FeCoSi2 (P2_1) by PBEsol → magnetization M 0.3 μB per atom
hexagonal Ni3Sn, (0001)-oriented surface, thickness t = 4.2 Å by PBEsol → workfunction 4.7 eV
NiAs2 (Fm-3m) by LDA → computed bandgap energy 0.0 eV; vs observed: NiAs2 (β, rammelsbergite, marcasite type, Pnnm): band gap 0.05 eV (ceramic, approximate thermal gap from 400-500 K data, sintered sample, resistivity versus temperature)
FeOCl-type TiNI, 2D sheet, 1-layer by PBE+D3(BJ) → ΔHf -1.3 eV/atom
Ag2CuAl3 (P3m1), neutral copper vacancy (VCu), 24 atoms per supercell by PBE → average outward movement of the atoms coordinating the defect site -0.030 Å, greatest distance moved by any host atom 0.072 Å
bcc Fe (Im-3m), (001) surface, 4.3 Å film by PBE → average DOS within approximately ±0.2 eV of the Fermi level 1.201 states/eV per atom, spin polarisation in the vicinity of the Fermi level -67.29 %, highest spin moment of any atom 2.891 μ_B
SnCuO2 (P4mm), 2D sheet, 2-layer by LDA+U (remark: doubtful) → workfunction 5.5 eV
Ti3Ta2Si3 (Ama2), silicon-site aluminum (AlSi) (site 3 of 3), on 1 of 12 sublattice sites by r2SCAN → average DOS within approximately ±0.4 eV of the Fermi level 0.685 states/eV per atom
CrB-type CaSi (Cmcm), (100) surface, 11.2 Å film by r2SCAN (remark: doubtful: it includes the strain energy of another functional's geometry) → surface formation energy 1.1 J/m^2
Li2Si (R-3m), (11-20)-oriented surface, thickness t = 6.5 Å by PBE+D3(BJ) → workfunction 3.4 eV
SnGe2Se3 (Cm) by PET-OMat-S (machine-learned potential) → ΔHf -0.3 eV/atom
ZrTiN (Pmn2_1), (1 0 0)-oriented surface, thickness t = 7.9 Å by r2SCAN → average DOS within approximately ±0.2 eV of the Fermi level 0.758 states/eV per atom
rock-salt LiH by PET-MAD-S 1.6+D3(BJ) (machine-learned potential) → volume 8 A^3/atom; vs observed: volume 8.45 Å³/atom (diffraction)
CdZn5S3Se3 (P3m1), sulfur-site antimony (SbS) (site 2 of 3), on 1 of 9 sublattice sites by HSE06 → computed energy gap between occupied and unoccupied states 0.000 eV
YFe2B2 (I4/mmm), (100) surface, 3.6 Å film by vdW-DF-cx → workfunction 2.6 eV
Pd2GeSi (P2_1), (1 0 0)-oriented surface, thickness t = 4.9 Å by PBE → average DOS within approximately ±0.2 eV of the Fermi level 0.238 states/eV per atom
PdPtS2 (Pmmm) by PBE → a-axis lattice constant 3.534 Å, cell parameter along the b axis 6.125 Å, unit cell dimension c 10.61 Å
NbMoSe2Te2 (P3m1), molybdenum-site iron (FeMo), on 1 of 4 sublattice sites by r2SCAN → average DOS within approximately ±0.4 eV of the Fermi level 0.444 states/eV per atom, spin polarisation in the vicinity of the Fermi level -28.42 %, total spin magnetic moment of the cell 0.109 μ_B, highest spin moment of any atom 2.665 μ_B
HfSiO4 (F-43m), silicon-site silver (AgSi), on 1 of 4 sublattice sites by RPBE → ΔE_sub 11.7 eV
WMoSe3Te (P3m1), neutral antisite tungsten on the tellurium sublattice (WTe), 24 atoms per supercell by B3LYP (remark: doubtful) → computed largest gap near EF 0.584 eV, computed energy gap between occupied and unoccupied states 0.584 eV
SnSi3O8 (C2), silicon-site aluminum (AlSi) (site 1 of 2), on 1 of 6 sublattice sites by HSE06 → computed largest gap near EF 4.629 eV, computed energy gap between occupied and unoccupied states 0.000 eV, total spin magnetic moment of the cell 1 μ_B, highest spin moment of any atom 0.159 μ_B
Mg4Ni3 (C2/m), (1 1 0)-oriented surface, thickness t = 11.4 Å by r2SCAN+rVV10 (remark: doubtful: it includes the strain energy of another functional's geometry) → surface formation energy 1.3 J/m^2
Mo3RuSi4 (P-6m2) by PBEsol → ΔHf -0.4 eV/atom
CrFeAs (P4/nmm), (100) surface, 7.1 Å film by PBEsol (remark: doubtful) → surface formation energy 2.1 J/m^2
SnO (Pmn2_1), 2D sheet, 2-layer by PBE+D3(BJ) → VBM depth below vacuum 5.1 eV; vs observed: SnO (P4/nmm): ionisation energy 4.65 eV (film, p-type, measured in air, photoelectron spectroscopy in air)
ZnGeN2 (R3m) by PBE → a-axis lattice constant 3.221 Å, unit cell dimension c 15.97 Å, crystal density 5.764 g/cm^3, mean NN distance 1.893 Å, separation of the closest pair of atoms 1.797 Å
Li2PdH4 (I4/mmm), neutral hydrogen vacancy (VH), 28 atoms per supercell by vdW-DF-C09 (remark: doubtful: the moment doesn't fit the electron count, so bands are partly filled on this k-mesh) → total spin magnetic moment of the cell 0.886 μ_B, highest spin moment of any atom 0.291 μ_B
Zn2STe (R3m), (11-20)-oriented surface, thickness t = 4.1 Å by PBE → surface formation energy 0.2 J/m^2
NaLiNb2O6 (R3) by PBEsol+D3(BJ)-ATM → volume 12 A^3/atom
A15 Nb3Al (Pm-3n) by PBE → average DOS within approximately ±0.4 eV of the Fermi level 1.318 states/eV per atom
InGa3Al2N6 (P3m1), C substituting for N (next to 1 Ga and 3 In), 4.17% C by PBE → a-axis lattice constant 3.239 Å, unit cell dimension c 15.96 Å, mean dopant–neighbour distance over the 4 closest atoms 2.071 Å, change in average atomic volume 0.250 %
CuInTe2 (P3m1), (11-20)-oriented surface, thickness t = 4.4 Å by HSE06 → computed minimum vertical band gap 1.909 eV; vs observed: bulk CuInTe2 (I-42d): band gap 0.95 eV